Simulation summary

At the SevenNet-0 (machine-learned potential) level, GeSi5 (Pmma) (under an applied pressure of 3 GPa) (remark: without LO-TO splitting) shows a highest phonon wavenumber at q = 0 (without LO–TO splitting) of 414 cm^-1.
According to revPBE, ZnZrH6 (R-3m) (remark: doubtful) has an electronic density of states near the Fermi level (within about 0.2 eV) of 0.051 states/eV per atom.
At the DFT-LDA level, Mo2PtAg (Pmm2) (-3.6% uniaxial strain along [010]) shows a lattice parameter a of 2.718 Å, a lattice parameter b of 4.324 Å, a c lattice constant of 5.027 Å, a density of 13.91 g cm⁻³, a mean NN distance of 2.657 Å and a shortest bond length from Ag to its first coordination sphere of 2.672 Å.
According to HSE06@PBE, CdZn3O4 (P3m1) (-0.75% biaxial strain in the (0001) plane) has a calculated bandgap energy of 1.71 eV. Measurements on CdZn3O4 (alloy, P63mc) find a band gap of 2.46 eV (film, near-band-edge luminescence).
According to GGA-PBEsol, Pb3S2Se (Immm) (-1.5% [100] uniaxial strain) has an E_strained − E_unstrained of 1.170 meV per atom and a uniaxial normal stress (compression negative) of -0.923 GPa.
According to BLYP, MnZn3SeTe3 (Amm2) has a conduction-band effective mass of 1.23 m_0.
At the SCAN level, Ga2TeSe (P-6m2) (5% unlike-species pairs, P-6m2 ordering) shows a calculated bandgap energy of 0.55 eV. Experiment gives GaTe0.5Se0.5 (alloy, monoclinic, C2/m) a band gap of 1.8 eV (nanostructure, photoluminescence).
At the SCAN level, cubic SrTiO3 shows a V/N of 11.9 Å3/atom. Experimentally, it has a volume of 11.85 Å³/atom (diffraction).
At the GGA-PBE level, MnCoSe (F-43m) shows a heat of formation of -0.02 eV atom⁻¹.
At the PET-MAD-S 1.6 (machine-learned potential) level, PbSi5N8 (Pm) shows a lowest optical phonon frequency at Γ (imaginary shown as negative) of 63.13 cm^-1.
At the r2SCAN meta-GGA level, Sr2FeO3F (P4/nmm) (+1% biaxial strain in the (001) plane, other dimensions held) (remark: doubtful) shows an electronic density of states near the Fermi level (within about 0.4 eV) of 0.107 states/eV per atom and a near-E_F spin polarization of -40.76 %.
At the r2SCAN meta-GGA level, B2 PtMn (Pm-3m) (remark: not the ground state; doubtful) shows an electronic density of states near the Fermi level (within about 0.2 eV) of 0.529 states/eV per atom, a mean carrier speed at the Fermi energy of 5.328 10⁵ m/s and a near-E_F spin polarization of -43.96 %.
At the GGA-PBE level, HfSi (Cmmm) (Amm2 symmetry before relaxation) shows an electronic density of states near the Fermi level (within about 0.4 eV) of 0.513 states/eV per atom and an energy difference ΔE with respect to the Cmmm phase of 0.49 meV per atom.
At the PBE+D3(BJ) level, SnPtS4 (C2/m) (+3% uniaxial strain along [001]) shows a V/N of 21.0 Å3/atom.
At the vdW-DF2 level, RuIrO4 (Cmmm) ((100) plane strained biaxially by -1.5%) shows an electronic density of states near the Fermi level (within about 0.2 eV) of 0.512 states/eV per atom, an E_strained − E_unstrained of 9.374 meV per atom and a mean in-plane stress σ_∥ (positive = tensile) of -9.127 GPa.
At the PBE+U level, CdCr3Mn4O12 (R-3) shows a lattice parameter a of 10.52 Å and a c lattice constant of 6.569 Å.
According to GGA-PBEsol, trigonal Te (P3_121) (-1.2% [1-100] uniaxial strain) (remark: without LO-TO splitting) has a highest phonon wavenumber at q = 0 (without LO–TO splitting) of 126 cm^-1. When unstrained Te (trigonal, P3121) is measured, the highest zone-centre phonon is 140 cm⁻¹ (300 K, Raman scattering).
According to PBE+D3(BJ), Cd2AsI (P3m1) (shear strain of +3% between the [0001] and [1-100] directions) (remark: without LO-TO splitting) has a highest phonon wavenumber at q = 0 (without LO–TO splitting) of 207 cm^-1.
According to r2SCAN meta-GGA, L12 AuTi3 has a B_0 of 144 GPa.
At the SevenNet-0 (machine-learned potential) level, PdCo3Ge2Si2 (Pm) shows a Hill shear modulus of 45.47 GPa and an isotropic Young's modulus in the Voigt–Reuss–Hill (VRH) scheme of 124.5 GPa.
According to GGA-PBEsol, HfCo6Ge3Si3 (P-6m2) (-0.75% uniaxial strain along [11-20]) has a calculated bandgap energy of 0.00 eV.
According to SevenNet-0+D3(BJ) (machine-learned potential), ZrSiN2O (Cc) has a Hill shear modulus of 40.40 GPa, an isotropic Young's modulus in the Voigt–Reuss–Hill (VRH) scheme of 108.6 GPa, a polycrystalline Poisson's ratio ν (Hill average) of 0.344, a polycrystalline longitudinal sound velocity of 7.002 km/s, a shear sound speed (polycrystalline) of 3.414 km/s and a Debye temperature from elastic constants of 456.5 K.
According to PBE0, MnPS3 (C2/m) (+2.25% [010] uniaxial strain) (remark: doubtful: the result may have an error that comes from the set-up or the analysis) has a maximum atom-resolved spin moment of 4.428 Bohr magnetons. As measured, unstrained MnPS3 (monoclinic layered, antiferromagnetic, C2/m) has an ordered moment of 4.43 μB (for Mn, neutron powder diffraction).
According to GGA-PBEsol, TaNbVN3 (P3m1) (under an applied pressure of 4 GPa) has a volume change of -1.124 %.